DFT results

According to r²SCAN, WMo₂Si₆ [C222] (-4.5% uniaxial strain parallel to [010]) has a volume per atom of 13.0 Å³ per atom.

At the LDA level, Al3InP4 [P-43m] shows a volume per atom of 21.1 Å³ per atom.

According to GGA-PBE, CaMn₂PAs [P3m1] (external pressure of 2 GPa) has a volume per atom of 19.1 Å³ per atom.

In experiments on CuAl2O4 (Fd-3m), the volume is 9.33 Å³/atom (diffraction). According to r2SCAN+D3(BJ), CuAl₂O₄ spinel has a volume per atom of 9.3 Å³ per atom.

At the WC level, ordered Sr₀.₅Ba₀.₅F₂ [P4/mmm] shows a volume per atom of 17.7 Å³ per atom.

According to SevenNet-l3i5 (machine-learned potential), ZrWO4 [Pc] has a volume per atom of 12.0 Å³ per atom.

As measured, Na4B2O5 (C2/c) has a volume of 11.42 Å³/atom (diffraction). At the GGA-PBE level, Na4B2O5 [C2/c] shows a volume per atom of 11.8 Å³ per atom.

Measurements on unstrained GeF2 (P212121) find a volume of 16.73 Å³/atom (diffraction). According to rev-vdW-DF2, GeF₂ [P2₁2₁2₁] (under biaxial strain of +0.5% in the (100) plane) has a volume per atom of 15.8 Å³ per atom.

At the PBE+D3 level, KS [P6̄2m] shows a volume per atom of 30.7 Å³ per atom.

According to GGA-PBEsol, ordered Co₂Hf₀.₅Zr₀.₅Si₂ [C2/m] (+2% uniaxial strain parallel to [100]) has a volume per atom of 13.2 Å³ per atom.

Measurements on Si (Fd-3m) find a volume of 20.02 Å³/atom (298 K, diffraction). At the CHGNet 0.3.0 (machine-learned potential) level, open-framework Si (Si24) shows a volume per atom of 22.2 Å³ per atom.

Experimentally, Al2SiO5 (Pnnm) has a volume of 10.69 Å³/atom (diffraction). At the GGA-PBE level, Al2SiO5 [Pnnm] shows a volume per atom of 11.0 Å³ per atom.

At the GGA-PBEsol level, ordered PbHf₀.₅Ti₀.₅O₃ [Amm2] shows a volume per atom of 13.2 Å³ per atom.

According to PBE+D3(BJ), NbMo₂ReS₈ [P6̄m2] has a volume per atom of 17.6 Å³ per atom.

At the PET-OMat-S (machine-learned potential) level, ZrWN₂ [P6̄m2] shows a volume per atom of 12.9 Å³ per atom.

At the PET-MAD-S 1.6 (machine-learned potential) level, ordered In₀.₅Ga₀.₅P₀.₅As₀.₅ [R3m] shows a volume per atom of 24.3 Å³ per atom.

At the PBE+D3(BJ) level, NbPtTe₄ [C2/m] shows a volume per atom of 25.8 Å³ per atom.

At the GGA-PBE level, WOS [Cmmm] (+2% uniaxial strain parallel to [100]) shows a volume per atom of 14.7 Å³ per atom.

At the GGA-PBEsol level, ordered Hf₀.₅Ti₀.₅O₂ [P2₁/m] (+3.6% uniaxial strain parallel to [010]) shows a volume per atom of 10.7 Å³ per atom.

At the PET-OMat-S (machine-learned potential) level, Co₂NiCu [Cm] shows a volume per atom of 11.1 Å³ per atom.

At the PET-OMat-S (machine-learned potential) level, Na2CoHfO4 [C2/m] shows a volume per atom of 11.8 Å³ per atom.

Experiment gives LaP (Fm-3m) a volume of 27.34 Å³/atom (diffraction). At the GGA-PBE level, NaCl-type LaP shows a volume per atom of 27.7 Å³ per atom.

According to GGA-PBE, ordered CuIn₀.₅Ga₀.₅Se₂ [I4̄] has a volume per atom of 24.1 Å³ per atom.

According to PET-OMat-S (machine-learned potential), La₂YTi₃O₉ [P3̄m1] (external pressure of 6 GPa) has a volume per atom of 11.8 Å³ per atom.

According to GGA-PBEsol, Ti₃Mo [Fm3̄m] (remark: doubtful) has a volume per atom of 15.8 Å³ per atom.

When NbAs (I41md) is measured, the volume is 17.39 Å³/atom (diffraction). At the GGA-PBE level, NbAs [I4₁md] shows a volume per atom of 17.7 Å³ per atom.

At the r2SCAN+D3(BJ) level, Al4P3As [R3m] shows a volume per atom of 20.8 Å³ per atom.

According to GGA-PBEsol, TeMoO₆ [P4/mmm] (external pressure of 6 GPa) has a volume per atom of 13.3 Å³ per atom.

According to LDA, GeSb₂Se₄ [I4̄m2] (external pressure of 0.5 GPa) has a volume per atom of 24.8 Å³ per atom.

At the MACE-MPA-0 (machine-learned potential) level, La₅YO₉ [Cm] (under biaxial strain of -2.4% in the (010) plane) shows a volume per atom of 15.7 Å³ per atom.

Measurements on unstrained InAs (F-43m) find a volume of 27.79 Å³/atom (diffraction). At the GGA-PBEsol level, 2H-InAs (under biaxial strain of -0.5% in the (0001) plane) shows a volume per atom of 27.9 Å³ per atom.

Measurements on Bi2Te2S (R-3m) find a volume of 32.29 Å³/atom (diffraction). At the PBE+D3(BJ) level, Bi₂Te₂S [R3̄m] shows a volume per atom of 30.6 Å³ per atom.